Experimentally, Y2CuO4 (I4/mmm) at ambient pressure has a = 3.86, c = 11.72 Å (powder, X-ray diffraction).
Q: What does PBEsol give for Y2CuO4 in I4/mmm (at 2 GPa)?
A: The lattice constant a is 3.813 Å, the lattice constant c is 11.48 Å, the density is 6.075 g/cm³, the mean distance to the nearest neighbour is 2.085 Å, the shortest distance from Cu to its first shell of neighbours is 1.906 Å and the longest distance from Cu to its first shell of neighbours is 1.906 Å.

Experiment gives unstrained NdPt5 (P6/mmm) a = 5.346, c = 4.392 Å (diffraction).
Q: What does PBE give for NdPt5 in P6/mmm (-1% uniaxial strain along [0001])?
A: The lattice constant a is 5.432 Å, the lattice constant c is 4.388 Å, the density is 16.58 g/cm³, the mean distance to the nearest neighbour is 2.770 Å, the shortest distance from Nd to its first shell of neighbours is 3.136 Å and the longest distance from Nd to its first shell of neighbours is 3.491 Å.

Q: What does optB88-vdW give for ZrN in P-6m2, hexagonal?
A: The density of states at the Fermi level is 0.916 states/eV per atom and the mean Fermi velocity is 2.795 10⁵ m/s.

Q: What does r²SCAN give for Al2ScIn3N6 in C2, monoclinic?
A: The volume is 11.1 Å³/atom.

Task: estimate the PBEsol result for TaNb2VO10 in P-4, tetragonal ((001) plane strained biaxially by -2.4%) (remark: doubtful).
Answer: mean electron mass 1.20 m_e

Q: What does PBE give for MgSnTe2 in P4/mmm, tetragonal?
A: The volume is 30.0 Å³/atom.

Q: What does PBEsol give for La2V2O9 in C2/m, monoclinic?
A: The energy of formation is -2.55 eV/atom.

Q: What does PBE give for ordered Zr0.5Ti0.5Si in Pmm2, orthorhombic?
A: The volume is 16.4 Å³/atom.

Q: What does LDA give for HgCdTe2 in R-3m?
A: The density of states within about 0.2 eV of the Fermi level is 0.523 states/eV per atom and the mean Fermi velocity is 6.875 10⁵ m/s.

Q: What does PET-OMat-S (machine-learned potential) give for TiNbCAs in R3m, rhombohedral?
A: The elastic constant C44 is 88.75 GPa, the Poisson's ratio (Hill average) is 0.311, the longitudinal speed of sound in a polycrystal is 6.450 km/s, the transverse speed of sound in a polycrystal is 3.379 km/s and the elastic Debye temperature is 465.3 K.

Experimentally, NaNbO3 (Pbcm) has a band gap of 3.26 eV.
Q: What does PBE give for T1-phase NaNbO3?
A: The calculated band gap is 1.81 eV.

Q: What does PET-MAD-S 1.6 (machine-learned potential) give for WTiO4 in I-4m2 (+1% biaxial strain in the (001) plane) (remark: without LO-TO splitting)?
A: The top optical phonon is 569 cm-1.

Task: estimate the PET-MAD-S 1.6 (machine-learned potential) result for CuGaW2O8 in P2, monoclinic (-1.2% strain applied along the [001] axis).
Answer: energy relative to the unstrained cell 1.012 meV/atom and uniaxial stress, positive in tension -2.492 GPa

Q: What does PBEsol give for MoAg in Cmmm, orthorhombic (-2.4% strain applied along the [100] axis) (remark: without LO-TO splitting)?
A: The top optical phonon is 211 cm-1.

Task: estimate the PET-OMat-S (machine-learned potential) result for LaCoPtSi2 in I-4m2, tetragonal.
Answer: energy of formation -0.88 eV/atom

Task: estimate the PET-OMat-S (machine-learned potential) result for K2CuGaH6 in Fm-3m (at 3 GPa).
Answer: volume 10.5 Å³/atom

Q: What does PBEsol give for G-phase Zr6Co7Al16 (uniaxially strained by +1% along [001], zero transverse strain)?
A: The density of states within about 0.4 eV of the Fermi level is 0.702 states/eV per atom, the energy relative to the unstrained cell is -0.305 meV/atom and the uniaxial stress, positive in tension is 1.182 GPa.

Task: estimate the PBE result for CsNbO3 in R3m, rhombohedral.
Answer: density 5.702 g/cm³, mean distance to the nearest neighbour 2.075 Å, lattice constant a 6.065 Å, lattice constant c 7.509 Å and shortest distance from Nb to another atom 1.853 Å

Q: What does r²SCAN give for hexagonal close-packed Zr ((10-10) plane strained biaxially by +1.5%)?
A: The density of states within about 0.2 eV of the Fermi level is 0.878 states/eV per atom and the mean in-plane stress, positive in tension is 2.588 GPa.

In experiments on WO3 (P21/c), the smallest direct gap is 3.5 eV (direct optical gap, photoelectrochemical).
Task: estimate the HSE06 result for WO3 in P-42_1m, tetragonal.
Answer: calculated smallest direct gap 2.325 eV

Q: What does PBE+U give for Li2Mn3RhO8 in R-3m, rhombohedral?
A: The net moment is 0.71 μB/atom.

Task: estimate the PBEsol result for VZn2Ge in P4/mmm, tetragonal.
Answer: net moment 0.17 μB/atom

Q: What does PBE give for Nb4Ir3P8 in P-4m2?
A: The density is 8.570 g/cm³, the mean distance to the nearest neighbour is 2.484 Å, the lattice constant a is 3.681 Å, the lattice constant c is 17.10 Å and the mean distance from the Ir site to its first shell of neighbours is 2.462 Å.

Task: estimate the PBE result for cubic NbN (remark: doubtful).
Answer: mean Fermi velocity 8.174 10⁵ m/s